With vdW-DF3-opt1, we obtain for Y2ScInN4 (space group P4/mmm, tetragonal) ((001) plane strained biaxially by -1.5%) a volume of 13.0 Å3/atom.
With PET-OMat-S (machine-learned potential), we obtain for sodium ozonide (space group P21, monoclinic) (+1% [001] uniaxial strain) a volume of 14.1 Å3/atom. Measurements on unstrained NaO3 (Imm2) find a volume of 13.33 Å³/atom (diffraction).
Calculations on calcium fluoride (space group Fm-3m, cubic) ((110) plane strained biaxially by +1%) with DFT-LDA yield a volume of 13.0 Å3/atom. Experiment gives unstrained CaF2 (Fm-3m) a volume of 13.59 Å³/atom (diffraction).
Calculations on Hf2ZrSe4Te2 (space group P3m1, trigonal) (pressurized to 3 GPa) with r²SCAN+rVV10 yield a volume of 25.1 Å3/atom.
With PET-OMat-S (machine-learned potential), we obtain for Ta10ZrV (space group C2/m, monoclinic) a volume of 18.2 Å3/atom.
With r²SCAN+rVV10, we obtain for ScGe2SbSe5 (space group P3m1, trigonal) a volume of 25.0 Å3/atom.
Calculations on chalcopyrite copper indium sulfide (space group I-42d, tetragonal) with DFT (PBEsol) yield a volume of 20.8 Å3/atom. As measured, CuInS2 (I-42d) has a volume of 21.20 Å³/atom (diffraction).
With PET-OMat-S (machine-learned potential), we obtain for Rh5Cu (space group P4/mmm, tetragonal) a volume of 13.7 Å3/atom.
With DFT (PBEsol), we obtain for ordered Sn0.5Ge0.5 (space group P-6m2, hexagonal) (+1.5% [0001] uniaxial strain) a volume of 28.9 Å3/atom.
Calculations on Y2SiMoO8 (space group I-4, tetragonal) with r²SCAN+D3(BJ)-ATM yield a volume of 11.5 Å3/atom.
Calculations on InGaPAs (space group R3m, rhombohedral) with DFT-LDA yield a volume of 23.6 Å3/atom.
Calculations on MgSiPAs (space group I212121, orthorhombic) with PET-MAD-S 1.6 (machine-learned potential) yield a volume of 22.2 Å3/atom.
Calculations on delta-Ni2Al3 (space group P-3m1, trigonal) with DFT (PBEsol) yield a volume of 13.5 Å3/atom.
Calculations on SrAuIn2Ge (space group I4mm, tetragonal) with SevenNet-l3i5 (machine-learned potential) yield a volume of 25.5 Å3/atom.
Calculations on Ta8Al (space group I4/mmm, tetragonal) ((001) plane strained biaxially by +0.5%) with DFT (r2SCAN) yield a volume of 17.9 Å3/atom.
Calculations on Tl2PdHgCl6 (space group C2/m, monoclinic) with SevenNet-l3i5 (machine-learned potential) yield a volume of 32.7 Å3/atom.
Calculations on Cs2Al2Sb2S (space group C2/m, monoclinic) with PET-OMAD-S (machine-learned potential) yield a volume of 32.8 Å3/atom.
Calculations on Ca6SeS4 (space group C2/m, monoclinic) with DFT (PBEsol) yield a volume of 24.7 Å3/atom.
With HSE06+D3(BJ), we obtain for PdPt2TeS5 (space group Cm) a volume of 18.6 Å3/atom.
Calculations on MgY2InO (space group P4/mmm) with DFT (PBEsol) yield a volume of 21.4 Å3/atom.
With DFT (PBEsol), we obtain for MoRh6Sn (space group P4/mmm, tetragonal) a volume of 14.3 Å3/atom.
With OFR2, we obtain for TaTiN2 (space group Pmc21, orthorhombic) a volume of 12.4 Å3/atom.
Calculations on In3Ga2P3Sb2 (space group R3m) (+1% uniaxial strain along [1-100]) with DFT (r2SCAN) yield a volume of 27.2 Å3/atom.
With DFT-LDA, we obtain for Sr5MgO6 (space group C2/m, monoclinic) ((100) plane strained biaxially by +1%) a volume of 15.4 Å3/atom.